According to r²SCAN, ordered Ga0.6Al0.4 [Fdd2, no. 43] has an average volume per atom of 17.4 Å3/atom.
According to r²SCAN, Ta4V3 [P6/mmm, no. 191] has an average volume per atom of 16.2 Å3/atom.
According to r²SCAN, calcium zirconate (CaZrO3) [P4/mbm, no. 127] has an average volume per atom of 13.2 Å3/atom. Experiment gives CaZrO3 (Pm-3m) a volume of 12.99 Å³/atom (diffraction).
According to r²SCAN, Y4ScS7 [Cm, no. 8] has an average volume per atom of 22.1 Å3/atom.
According to r2SCAN+U+rVV10, RbMnI3 [P-1, no. 2] has an average volume per atom of 43.6 Å3/atom.
According to r2SCAN+U, RbIn2NpI6 [R3, no. 146] has an average volume per atom of 49.7 Å3/atom.
At the r²SCAN level, ordered Zr0.5Ti0.5Ag2 [P4/mmm, no. 123] shows an average volume per atom of 18.0 Å3/atom.
At the r²SCAN level, RbAgRu2O8 [C2/m, no. 12] shows an average volume per atom of 17.3 Å3/atom.
According to r²SCAN, PdPt3Ag2 [P-3m1, no. 164] has an average volume per atom of 15.7 Å3/atom.
According to r²SCAN, BaSrCuGeSi2 [Fmmm, no. 69] has an average volume per atom of 24.5 Å3/atom.
At the r2SCAN+rVV10 level, RbLaMgBr6 [P-31c, no. 163] shows an average volume per atom of 36.8 Å3/atom.
According to r²SCAN, La2(HPO3)3·2H2O [P-1, no. 2] has an average volume per atom of 11.6 Å3/atom.
According to r²SCAN, LiGa(PO4)F [P-1, no. 2] has an average volume per atom of 10.4 Å3/atom.
At the r²SCAN level, YZr2Co9 [R-3m, no. 166] shows an average volume per atom of 13.8 Å3/atom.
According to r2SCAN+rVV10, KCmGeS4 [P21, no. 4] has an average volume per atom of 25.4 Å3/atom.
According to r²SCAN, Ca2MgRuO6 [C2/m, no. 12] has an average volume per atom of 11.4 Å3/atom.
According to r²SCAN, La2PtAg [P21/m, no. 11] has an average volume per atom of 26.9 Å3/atom.
According to r²SCAN, Heusler TbAg2In has an average volume per atom of 21.0 Å3/atom. In experiments on it, the volume is 20.84 Å³/atom (diffraction).
At the r2SCAN+rVV10 level, C5H7N3O2 [P-1, no. 2] shows an average volume per atom of 8.7 Å3/atom. When C5H7N3O2 (P-1) is measured, the volume is 9.54 Å³/atom (293 K, diffraction).
According to r2SCAN+rVV10, Sm2TmIn3Te6 [C2/m, no. 12] has an average volume per atom of 33.6 Å3/atom.
According to r²SCAN, Ti3PN2 [P63/mmc, no. 194] has an average volume per atom of 11.2 Å3/atom.
At the r²SCAN level, Sc3Hf3MnSb2 [P-62m, no. 189] shows an average volume per atom of 22.1 Å3/atom.
At the r²SCAN level, V4Al23 [P63/mmc, no. 194] shows an average volume per atom of 15.8 Å3/atom.
According to r²SCAN, Sr2MnPaS6 [P21/c, no. 14] has an average volume per atom of 23.7 Å3/atom.
According to r2SCAN+rVV10, AgPuBr6 [C2/m] has an average volume per atom of 31.0 Å3/atom.
At the r²SCAN level, SrRhIrGa2 [P4/nmm, no. 129] shows an average volume per atom of 19.0 Å3/atom.
At the r²SCAN level, Y3AsP2 [P-3m1, no. 164] shows an average volume per atom of 23.5 Å3/atom.
At the r²SCAN level, MgAs2O6 [P63/mcm, no. 193] shows an average volume per atom of 10.3 Å3/atom.
According to r²SCAN, La2Au4Ge3Sb [P-4m2, no. 115] has an average volume per atom of 22.1 Å3/atom.
According to r²SCAN, La4ZrZn5 [P4/mmm, no. 123] has an average volume per atom of 24.6 Å3/atom.
According to r²SCAN, SrPd2Sn3 [C2/m, no. 12] has an average volume per atom of 23.5 Å3/atom.
According to r²SCAN, La2MgGa7 [P-4m2, no. 115] has an average volume per atom of 20.8 Å3/atom.